zinc-blende copper(I) chloride, -0.75% equibiaxial strain in (110) | GFN1-xTB (tight binding) | minimum optical phonon frequency ω<sub>min</sub> at the Γ point (imaginary modes negative): 218.2 cm-1
Mg<sub>3</sub>Zn<sub>3</sub>W<sub>2</sub>N<sub>8</sub> [Pm, No. 6] | PBEsol | static dielectric constant ε<sub>0</sub>: 11
Fe<sub>3</sub>SSe<sub>2</sub> [P3m1, No. 156] | PBE | net magnetic moment μ: 1.1 Bohr magnetons per atom
WMoS2Se2 [Pm] | HSEsol | calculated lowest direct bandgap: 1.685 eV; vs measured: WMoS2Se2 (alloy, P63/mmc): optical gap 1.74 eV (nanostructure, UV-Vis absorbance)
Sn<sub>3</sub>C<sub>2</sub>Ge [P3m1, No. 156] | r2SCAN | DOS near E<sub>F</sub> (about ±0.4 eV): 0.140 states/eV per atom
MgZnO2 [P3m1], +3.6% biaxial strain in the (0001) plane | rigid-ion Morse (force field) (remark: doubtful: it relaxed to a cell whose proportions differ from the given one's by over 8%) | E<sub>strain</sub>: -12.56 meV per atom | mean in-plane normal stress in the tension-positive convention: -8.614 GPa
Mo<sub>2</sub>SSe<sub>3</sub> [P-3m1, No. 164] | LDA (remark: doubtful: it includes the strain energy of another functional's geometry) | formation energy from the elements: -0.8 eV/atom
TaW3Mo2 [Cm], -1% uniaxial strain along [010] | LDA | average volume per atom: 16 A^3/atom